Computed values

AuCo4GaS8 [F-43m], at 4 GPa | B3LYP | calculated bandgap 2.01 eV
Li₅NCl₂ [R3̄m], uniaxially strained by -1.5% along [11̄00] | r2SCAN | mean atomic volume 13.4 A^3/atom
FeTiSr₂O₆ [Fm3̄m], under uniaxial strain of +3% in the [110] direction, other dimensions fixed | r2SCAN (remark: doubtful) | average DOS within approximately ±0.2 eV of the Fermi level 0.143 states/eV per atom | degree of spin polarisation around EF 99.95 % | largest atomic spin magnetic moment 3.433 μ_B | energy difference ΔE with respect to the unstrained lattice -21.65 meV/atom
TlReS4 [I41/amd] | PW91 (remark: doubtful: it includes the strain energy of another functional's geometry) | E_f -0.25 eV/atom
NiSe [P4₂/mmc], under uniaxial strain of +3% in the [001] direction, other dimensions fixed | LDA (remark: doubtful: the average over energy may be far from the value at the Fermi level itself, and can even change the other way) | average DOS within approximately ±0.2 eV of the Fermi level 0.779 states/eV per atom
TaMoCo2 [Cmmm] | PBE | K0 242 GPa
SnMg₂SiO₆ [R3], uniaxially strained by -1.5% along [0001] | PBEsol (remark: doubtful) | harmonic mean of the directional hole effective masses 2.093 m_0
Ti₃C₂Ge [P6₃/mmc] | r2SCAN | lattice parameter along the a axis 3.093 Å | c 17.82 Å | ρ 5.405 g/cm^3 | ⟨dNN⟩ 2.217 Å; vs observed: a = 3.08, c = 17.76 Å (MAX phase), density = 5.55 g/cm³
TaLaSe₄ [Cmc2₁] | PET-OMat-S (machine-learned potential) | mean atomic volume 26.8 A^3/atom
CuNiCo₁₀ [P3m1], (0001) biaxial strain, ε = -0.8% | MACE-MPA-0 (machine-learned potential) | energy difference ΔE with respect to the unstrained lattice 1.891 meV/atom | mean in-plane normal stress in the tension-positive convention -3.545 GPa
Si₂CGe [P3m1], (0001) biaxial strain, ε = +1% | LDA | average DOS within approximately ±0.4 eV of the Fermi level 0.220 states/eV per atom
HfN [P6̄m2] | WC | electronic density of states at the Fermi level N(EF) 0.857 states/eV per atom
GeSSe, ultrathin sheet, at the lattice parameters of TiSSe | r2SCAN | average DOS within approximately ±0.2 eV of the Fermi level 0.208 states/eV per atom
NbScO₄ [P4̄m2] | PBEsol0 | calculated min. direct gap 4.248 eV; vs observed: NbScO4 (monoclinic wolframite-type, P2/c): band gap = 4.8 eV (powder, UV-vis diffuse reflectance)
V₄MoC₅ [R3̄m], under 8 GPa pressure | GFN1-xTB (tight binding) | mean atomic volume 8.7 A^3/atom
Sc2O3 [R-3c], -3% uniaxial strain along [1-100], other dimensions held | r2SCAN | lowest q = 0 optical phonon frequency ν_opt (minus sign if imaginary) 215.5 cm-1
MnCo3 [Pm-3m] | MACE-MPA-0 (machine-learned potential) (remark: not the ground state) | mean atomic volume 11.2 A^3/atom
AlF₃ [Pm3̄m], (001) biaxial strain, ε = +1% | GW (G₀W₀@PBE) | calculated bandgap 12.27 eV; vs observed: unstrained AlF3 (R-3c): band gap = 11.0 eV (approximate value)
wurtzite AlP, (112̄0) biaxial strain, ε = -2.4% | r2SCAN | ε⊥ (normal to the (112̄0) plane) 1.747 %
ordered Si₁.₅Ge₁.₅N₄ [Pm] | PBE | lattice parameter along the a axis 7.866 Å | lattice parameter b 3.014 Å | c 7.896 Å | ρ 4.230 g/cm^3 | ⟨dNN⟩ 1.771 Å | conventional-cell β 119.7 degrees
VMgNaO₄ [Cmcm], uniaxially strained by +1% along [001] | PET-OMAD-S (machine-learned potential) | mean atomic volume 12.0 A^3/atom
Cd3HgSe4 [Pm] | PBEsol | E_f -0.46 eV/atom
TiF2Br2 [Cmmm] | CHGNet 0.3.0+D3(BJ) (machine-learned potential) | mean atomic volume 25.1 A^3/atom
ordered Hf₁.₅Zr₀.₅N [Amm2], uniaxially strained by +1.2% along [001] | PBEsol | mean atomic volume 15.3 A^3/atom